Simulation summary

In experiments on Al2 W1 (P6422), the bulk modulus is 168 GPa (powder X-ray diffraction in a diamond-anvil cell to 31.5 GPa). When Al2 W1 in No. 65 (lattice fixed to that of TiAl2) is calculated with EAM (force field), the bulk modulus is 75 GPa.
When Ga1 In3 S1 Se3 in No. 156 is calculated with PBE+D3(BJ), the bulk modulus is 29 GPa.
We ran DFT (PBEsol) on TiNi2Al in Fm-3m and found that its bulk modulus is 179 GPa.
We ran DFT (PBEsol) on tungsten trisulfide in No. 221 and found that its bulk modulus is 105 GPa.
We ran PET-OMAD-S (machine-learned potential) on Cd6 Se1 Te5 in No. 10 and found that its bulk modulus is 55 GPa.
We ran DFT (PBE) on Al2 Li1 Na1 Se4 in No. 123 (lattice fixed to that of NaLiSc2Se4) and found that its bulk modulus is 39 GPa.
We ran MACE-MPA-0 (machine-learned potential) on Sc3In2N5 in Immm and found that its bulk modulus is 166 GPa.
As measured, ZnS (Fm-3m) has a bulk modulus of 85 GPa (high-pressure phase, powder, isothermal, extrapolated to zero pressure, derivative assumed 4, static compression). When NaCl-type zinc sulfide is calculated with SevenNet-l3i5 (machine-learned potential), the bulk modulus is 88 GPa.
When Ga1 In1 N1 Sb1 in No. 25 is calculated with DFT (LDA), the bulk modulus is 80 GPa.
We ran rev-vdW-DF2 on Ge5 Pb2 Si3 in No. 119 and found that its bulk modulus is 52 GPa.
When Ni2 Th1 in No. 227 is calculated with DFT (PBEsol), the bulk modulus is 147 GPa.
We ran PET-OMat-S (machine-learned potential) on Ga2AlAs3 in P3m1 and found that its bulk modulus is 62 GPa.
We ran PET-OMAD-S+D3(BJ) (machine-learned potential) on Al1 In3 N4 in No. 25 and found that its bulk modulus is 153 GPa.
We ran DFT (r2SCAN) on Cd1 Sc1 in No. 221 (lattice fixed to that of ScAg) and found that its bulk modulus is 108 GPa.
When Sn7Si in P3m1 is calculated with DFT (r2SCAN), the bulk modulus is 46 GPa.
When Cu (Fm-3m) is measured, the bulk modulus is 140 GPa (fcc). When fcc copper is calculated with PBE+D3(BJ), the bulk modulus is 163 GPa.